First-principles data

Q: What does HSE06 hybrid DFT give for PtTiSe2Te2 in P-3m1?
A: The maximum site-projected spin moment is 0.194 μB.

Q: What does DFT (PBEsol) give for PbSiO4 in Cmmm?
A: The ΔHf is -1.6 eV/atom.

Q: What does WC give for CdHgSeTe in I-4m2 (remark: doubtful: it includes the strain energy of another functional's geometry)?
A: The energy per atom referenced to the Pmm2 atomic arrangement is -1.328 meV per atom.

Q: What does GFN1-xTB (tight binding) give for Ge4Si in Imma?
A: The V/N is 24 Å3/atom.

Task: estimate the PET-MAD-S 1.6 (machine-learned potential) result for Sc3La in Fm-3m.
Answer: Voigt–Reuss–Hill shear modulus 14.18 GPa, modulus of elasticity (Hill average) 38.00 GPa, elastic constant C11 44.24 GPa, elastic constant C12 37.28 GPa, elastic constant C44 32.44 GPa and VRH Poisson's ratio 0.340

Q: What does SevenNet-l3i5 (machine-learned potential) give for a 2D form of AuBr (+2% equibiaxial in-plane strain) (remark: doubtful: it relaxed to a cell whose proportions differ from the given one's by over 8%)?
A: The lowest optical-branch frequency at the BZ center (negative for an imaginary mode) is 28.59 cm^-1.

Q: What does DFT (PBEsol) give for NiC3Sb4 in I-42m (P = 4 GPa)?
A: The density of states within about 0.2 eV of the Fermi energy is 0.127 states/eV per atom.

Q: What does PBE0@PBE give for cubic SnSrO3 in Pm-3m (under uniaxial strain of +2% in the [111] direction, other dimensions fixed)?
A: The theoretical Eg is 3.1 eV.
As measured, unstrained SnSrO3 (Pnma) has a band gap of 4.0 eV (approximate value).

Task: estimate the HSE06@PBE result for Hg3Cd3Mg2S8 in P222.
Answer: theoretical min. direct gap 1.865 eV

Task: estimate the GFN1-xTB (tight binding) result for Ga2InPAs2 in Imm2.
Answer: bulk modulus K 65 GPa

Q: What does vdW-DF-cx give for In3Al2As3Bi2 in R3m (remark: doubtful: it includes the strain energy of another functional's geometry)?
A: The ΔHf is -0.1 eV/atom.

Task: estimate the DFT (PBE) result for CdGeCS in Pmm2.
Answer: V/N 19 Å3/atom

Q: What does DFT-LDA give for TiVO4 in I-4m2 (started as Pmn21)?
A: The density is 4.234 g/cm3, the mean nearest-neighbour (NN) spacing is 1.895 Å, the a is 3.722 Å, the unit cell dimension c is 9.220 Å and the minimum distance from V to any other atom is 1.887 Å.

Task: estimate the SevenNet-l3i5 (machine-learned potential) result for Pb8S2Se3Te3 in Pmm2 (uniaxial [001] strain of +2%).
Answer: strain energy 1.836 meV per atom and stress along the uniaxial loading direction (positive for tension) 0.866 GPa

Q: What does DFT (PBE) give for W2Zr in Fd-3m (+1.5% equibiaxial strain in (001))?
A: The V/N is 19 Å3/atom.
In experiments on unstrained W2Zr (Fd-3m), the volume is 18.36 Å³/atom (diffraction).

Task: estimate the GW (G0W0 from PBE) result for CaF2 in P42/mnm.
Answer: theoretical Eg 10.3 eV
When CaF2 (Fm-3m) is measured, the band gap is 12.6 eV.

Q: What does r2SCAN meta-GGA give for CdBe3S3Se in R3m?
A: The static εr is 9.

Task: estimate the DFT (PBE) result for Nb2CN in P4/nmm (uniaxial [001] strain of -2.4%) (remark: doubtful).
Answer: strain energy 13.36 meV per atom

Q: What does DFT (PBEsol) give for InCuAg in I4mm?
A: The a is 3.311 Å, the unit cell dimension c is 8.948 Å, the density is 9.690 g/cm3 and the mean nearest-neighbour (NN) spacing is 2.724 Å.

Task: estimate the PET-OMat-S (machine-learned potential) result for TaBiBa2S6 in Fm-3m (P = 2 GPa).
Answer: V/N 26 Å3/atom

Q: What does DFT (PBEsol) give for MnCdTe2 in Cm (uniaxial [100] strain of +3%)?
A: The maximum distance from Mn to its first-shell neighbors is 2.709 Å and the average transverse strain is -1.024 %.

Q: What does DFT (PBE) give for a 2D form of SnSe2 (-1.2% in-plane uniaxial strain perpendicular to the shortest lattice vector)?
A: The strain energy is 1.117 meV per atom and the uniaxial membrane stress (negative in compression) is -0.684 N/m.

Q: What does DFT (PBEsol) give for Ga3PtPr in I-4m2?
A: The ΔHf is -0.7 eV/atom.

Q: What does DFT (PBE) give for HfTaCN in P4/mmm?
A: The V/N is 12 Å3/atom.

Task: estimate the DFT (PBE) result for Cd3Cs2N2Se in P6/mmm (constrained to the Cs2Zn3N2Se lattice).
Answer: mean nearest-neighbour (NN) spacing 2.481 Å and mean Cd-site bond distance (CN = 2) 1.823 Å

Q: What does DFT (PBE) give for cubic ZrO2?
A: The ΔHf is -3.4 eV/atom.
Measurements on ZrO2 (phase not stated) find a formation enthalpy of -260 kcal/mol.

Q: What does DFT (PBE) give for a sheet of PbGeS2Se2 (+1.6% biaxial strain in its plane)?
A: The WF is 6.0 eV.

Q: What does PBE+D3(BJ) give for ZrPtS4 in P3m1?
A: The ΔHf is -1.0 eV/atom.

Task: estimate the optB88-vdW result for NbTaC2 in P4/mmm (+1% equibiaxial strain in (110)).
Answer: density of states within about 0.2 eV of the Fermi energy 0.343 states/eV per atom and mean Fermi velocity ⟨vF⟩ 8.484 10⁵ m/s

Task: estimate the DFT (PBE) result for Cr3ZrHfN5 in Imm2 (constrained to the HfZrTi3N5 lattice).
Answer: net magnetic moment μ 0.8 Bohr magnetons per atom

Q: What does PW91 give for Mg2Zn2S3Se in P3m1?
A: The ΔHf is -1.1 eV/atom.

Q: What does r2SCAN meta-GGA give for petedunnite (ZnCaSi2O6) in C2/c (+1.5% shear, axes [100] and [010])?
A: The harmonic mean of the directional hole effective masses is 2.463 m_0, the strain energy is 0.444 meV per atom and the shear stress component is 0.854 GPa.